Simulation summary

B1 Fe1 O4 Pb1 in Pnma
functional: GGA-PBEsol
formation energy: -1.67 eV per atom

RbInS2 in C2/c
functional: HSE
theoretical band gap: 3.22 eV

Ba5Ta4O15 in P-3m1
functional: BLYP
remark: of the electrons alone, at long wavelengths
refractive index: 2.14
birefringence: 0.121

Mo2 S3 in P21/m
functional: GGA-PBEsol
net magnetic moment: 0.00 μB per atom

rock salt ThC
functional: vdW-DF3-opt2
formation energy: -0.36 eV per atom
observed: formation enthalpy -29.6 kcal/mol, or -0.642 eV/atom (298.15 K, combustion calorimetry)

Ba3 Se7 Th1 in Imm2
functional: HSE
formation energy: -1.85 eV per atom

Be12 Ti1 in I4/mmm
functional: B3LYP
elastic constant C33: 325 GPa
elastic constant C44: 132 GPa
elastic constant C66: 119 GPa

anosovite-type Ta3N5
functional: RPBE
volume: 13.2 Å³ per atom
observed: volume 12.73 Å³/atom (diffraction)

Mo3Sb7 in Im-3m
functional: r2SCAN+D4
volume: 22.0 Å³ per atom

Ga1 Te2 Tl1 in I4/mcm
functional: GGA-PBE
longitudinal speed of sound: 2.31 km/s
transverse speed of sound: 1.30 km/s
Debye temperature: 133 K
observed: Debye temperature 155 K (TlSe type)

rock-salt BaTe in Fm-3m
functional: optB88-vdW
formation energy: -1.91 eV per atom
observed: formation enthalpy -269.6 kJ/mol

wurtzite GaN in P63mc
functional: HSE
elastic constant C33: 401 GPa
elastic constant C44: 100 GPa
elastic constant C66: 117 GPa
observed: C33 398 GPa (wurtzite), C44 105 GPa (wurtzite), C66 123 GPa (wurtzite, single crystal, bulk)